1. ordered Cd$_{0.5}$Zn$_{0.5}$Te$_{0.5}$Se$_{0.5}$ (R3m, rhombohedral), (01$\bar{1}$8)-oriented surface, ZnTe termination above CdSe and, on the other side, CdSe termination above ZnTe: r²SCAN+rVV10 γ$_{avg}$ 0.46 J m-2, directionally averaged mean tensile surface stress f 0.3 N/m
2. Be1 S4 Zn3 (I$\bar{4}$2m, tetragonal), V$_{Zn}$, site 2a at 0 0 0: r²SCAN with HSE06 band edges PL FWHM (300 K, electron capture, initial charge -1) 0.37 eV
3. Al4 Ge1 O8 (C2/m, monoclinic), Cl$_{O}$, site 4i at 0.44 0 0.08, in the growth that favours it most: r²SCAN with HSE06 band edges formation energy (charge +1, Fermi level at VBM) -0.98 eV, formation energy (charge -1, Fermi level at VBM) 8.81 eV
4. Pb2(SO4)F2 (C2/c), N on O's site, site 8f at 0.09 0.36 0.29: r²SCAN with HSE06 band edges (1+/0) thermodynamic transition level above the valence band edge 0.66 eV, (1+/0) thermodynamic transition level below the conduction band edge 4.39 eV, (0/1-) thermodynamic transition level above the valence band edge 1.32 eV, (0/1-) thermodynamic transition level below the conduction band edge 3.73 eV
5. wurtzite ZnO (P63mc), Ga on Zn's site next to a vacancy of O: r²SCAN (3+/1+) thermodynamic transition level above the valence band edge 0.32 eV
6. Bi2 In2 Te5 (P$\bar{3}$m1, trigonal), (10$\bar{1}$1)-oriented surface, Te termination above Te, Bi, In and Te: r²SCAN+rVV10 γ$_{surf}$ 0.51 J m-2
7. skutterudite iridium triarsenide, Se$_{As}$, in the growth that favours it most: r²SCAN with HSE06 band edges (remark: further charges may be stable) formation energy (charge +1, Fermi level at VBM) 0.75 eV, formation energy (charge 0, Fermi level at VBM) 0.89 eV, formation energy (charge -1, Fermi level at VBM) 1.00 eV
8. lutetium orthotantalate (I4$_{1}$/a, tetragonal), V$_{O}$, in the growth that favours it most: r²SCAN with HSE06 band edges (remark: further charges may be stable) formation energy (charge +2, Fermi level at VBM) -5.82 eV, formation energy (charge +1, Fermi level at VBM) -2.27 eV, formation energy (charge 0, Fermi level at VBM) 1.86 eV
9. B1 zirconium(IV) carbide, C/Zr site exchange, charge: 0: r²SCAN (remark: ends as another defect, in which an exchanged atom lies far from the site that it was given) E$_{f}$ (close antisite pair) 16.85 eV
10. wurtzite BeO (P63mc), F on O's site next to interstitial H: HSE metastable (2+/1+) thermodynamic transition level above the valence band edge 5.38 eV, metastable (2+/1+) thermodynamic transition level below the conduction band edge 4.20 eV, metastable (1+/0) thermodynamic transition level above the valence band edge 3.32 eV, metastable (1+/0) thermodynamic transition level below the conduction band edge 6.26 eV, metastable (0/1-) thermodynamic transition level above the valence band edge 9.05 eV, metastable (0/1-) thermodynamic transition level below the conduction band edge 0.53 eV
11. Ba2 Fe1 N2 Ni2 (Cmce, orthorhombic), (001)-oriented surface, half a plane of Fe termination above Ba: r²SCAN Fe magnetic moment (topmost sites, within atomic spheres) 2.68 μ_B, Ni magnetic moment (topmost sites, within atomic spheres) 0.43 μ_B
12. Pt1 Sc3 Si3 (Pnma, orthorhombic), (101)-oriented surface, Pt termination above Si and Sc: r²SCAN work function Φ 3.64 eV
13. hexagonal gallium mononitride, Si$_{N}$: HSE emission linewidth at 300 K for hole capture by the -1 charge state 0.44 eV
14. Mg2 P2 Se6 (C2/m, monoclinic): r²SCAN+rVV10 cell volume per atom 24.1 Å3/atom; vs lab value: Mg2 P2 Se6 (R-3): volume 23.91 Å³/atom (diffraction)
15. ordered Mg$_{0.5}$Hg$_{0.5}$SiP$_{2}$ (I$\bar{4}$, tetragonal), Si$_{Mg}$: r²SCAN with HSE06 band edges zero-phonon line (ZPL) for hole capture at q = +1 1.33 eV, Franck-Condon shift d$_{FC}$ for capture of a hole by a center of charge +1 0.35 eV, average phonon energy ⟨ħω⟩ for hole trapping at a defect of charge +1 36 meV, lower bound on the Huang–Rhys factor S for hole capture in charge state +1 9.7, classical barrier height E$_{b}$ for nonradiative h⁺ capture at q = +1 0.70 eV, PL peak position for radiative hole capture by the +1 charge state 0.99 eV
16. Ca2 Cl1 O4 V1 (Pbcm, orthorhombic), Li$_{Ca}$, site 4d at 0.36 0.53 0.25: r²SCAN with HSE06 band edges (remark: further charges may be stable) ZPL position for electron capture by a center of charge 0 3.38 eV, reorganization energy for electron capture by the q = 0 defect 1.48 eV, average phonon energy for electron capture in charge state 0 34 meV, lower bound on the Huang–Rhys factor S for electron capture in charge state 0 43.0, classical barrier for electron capture by multiphonon emission at a center of charge 0 0.61 eV, free-to-bound emission peak (radiative electron capture, initial q = 0) 1.90 eV
17. CaSe2O5 (Pbca), Y on Ca's site: r²SCAN with HSE06 band edges number of unpaired electrons in the +1 charge state 0.00, number of unpaired electrons in the 0 charge state 1, number of unpaired electrons in the -3 charge state 0.00
18. calcium scandium oxide (Pnma, orthorhombic), Ca/Sc site exchange, charge: 0: r²SCAN E$_{f}$ (close antisite pair) 1.70 eV
19. Al1 In1 O4 Zn1 (Cmcm, orthorhombic), Si$_{Al}$: r²SCAN with HSE06 band edges (1+/0) thermodynamic transition level above the valence band edge 3.30 eV, (1+/0) thermodynamic transition level below the conduction band edge 0.03 eV
20. GaAs, Mg migration by the vacancy mechanism, zinc-blende, on Ga's site, paired with a vacancy of Ga, charge -4: RPA+ on r²SCAN's orbitals (remark: The guest and the vacancy have formal charges of one sign, so they may repel, and be kept together only by the definition; In r2SCAN a form with the empty site further from the guest, or the host further rearranged, lies up to 0.2 eV below the lowest compact form; The r2SCAN search in 216 sites also met a path whose top is at only about 1.8 eV; this method missed its lab check) ΔE$_{m}$ for three-dimensional migration 2.08 eV
21. InWO4 (Cmmm), (111) surface, ending in O over O and InW: r²SCAN+U O surface-atom displacement along the outward normal, referenced to the slab center -0.10 Å
22. Cu2MgSnTe4 (I-4), Sb on Sn's site, in the growth that favours it most: r²SCAN+rVV10 with HSE06 band edges defect formation energy with E$_{F}$ halfway between the VBM and CBM 0.70 eV
23. Al$_{0.25}$Ga$_{1.75}$Se$_{3}$ (Cc, monoclinic), configurationally random alloy: r²SCAN cell volume per atom 25.2 Å3/atom
24. SnI2O6F2 (P21): r²SCAN+rVV10 electron affinity of an isolated layer 3.46 eV, layer thickness between outermost atomic planes 2.60 Å, stacking period per layer in the parent crystal 4.93 Å, nearest atom-pair distance across the interlayer gap 2.71 Å